Simulation summary

Within DFT-PBEsol, a thin (110)-oriented layer of intermetallic NiAl$_{5}$ (about 8 Å thick, with copper in place of the outermost aluminum) is found to have a density of states N(E) averaged over approximately E$_{F}$ ± 0.2 eV of 0.414 states/eV per atom.

Within DFT (r2SCAN), N-site H (HN) in epsilon-Mn$_{4}$N (substituted fraction x = 1/7) is found to have a density of states N(E) averaged over approximately E$_{F}$ ± 0.4 eV of 0.733 states/eV per atom and an electron spin polarization in an energy window around E$_{F}$ of -50.28 %.

ordered Mg$_{0.5}$Zn$_{0.5}$TiO$_{3}$ [R3] was studied in RPA@r²SCAN (remark: doubtful: it includes the strain energy of another functional's geometry), where its formation energy equals -2.91 eV atom⁻¹.

Within DFT (r2SCAN), intermetallic NiZnAl$_{4}$ (110) [I4$_{1}$/amd] (8.2-Å-thick slab) is found to have a density of states N(E) averaged over approximately E$_{F}$ ± 0.2 eV of 0.410 states/eV per atom.

The (100) surface of Pb2CdSeTe2 [C2/m] (13.0 Å film) was studied in DFT (LDA), where its calculated lowest direct bandgap equals 1.003 eV.

In-site Hg (HgIn) (site 1 of 2) in intermetallic Zr$_{5}$AgIn$_{4}$ [P4/mmm] (substituted fraction x = 1/16) was studied in r²SCAN+SOC (remark: doubtful: it includes the strain energy of another functional's geometry), where its substitutional energy equals 0.18 eV.

A (101)-oriented surface of La$_{2}$Sb (lanthanum antimonide) [P4/nmm] (16.4-Å-thick slab) was studied in HSE03, where its calculated electronic band gap equals 0.00 eV. In the lab, bulk La2Sb (I4/mmm) shows a band gap of 0 eV (a metal, no gap).

Within DFT-PBEsol, ordered ScAs$_{0.5}$Sb$_{0.5}$ [P4/mmm] is found to have an atomic volume of 22.2 Å^3/atom.

Within DFT-PBEsol, a thin (010)-oriented layer of Ti$_{4}$Fe$_{2}$As$_{3}$ (titanium iron arsenide) (approximately 11 Å in thickness, {10-10}-oriented in the parent hexagonal frame, niobium in place of the outermost titanium) is found to have an E$_{vac}$ − E$_{F}$ of 4.10 eV.

Within DFT-PBEsol, O substituting for F (site 1 of 6) in PdAgF6 [P-1] (1 in 36) (remark: doubtful: the average over energy may be far from the value at the Fermi level itself, and can even change the other way) is found to have a density of states N(E) averaged over approximately E$_{F}$ ± 0.4 eV of 0.561 states/eV per atom.

A neutral Sr-on-Pt antisite defect (SrPt) in intermetallic SrCa$_{3}$Pt [Pm$\bar{3}$m] (supercell of 40 atoms) was studied in DFT (r2SCAN), where its average nearest-neighbor outward relaxation at the defect site equals 0.242 Å and its largest host-atom relaxation distance equals 0.242 Å.

Within r²SCAN+rVV10, Ni substituting for Pt (site 1 of 5) in Pt12InSn3 [P4/mmm] (1 in 24) is found to have a density of states N(E) averaged over approximately E$_{F}$ ± 0.4 eV of 0.424 states/eV per atom.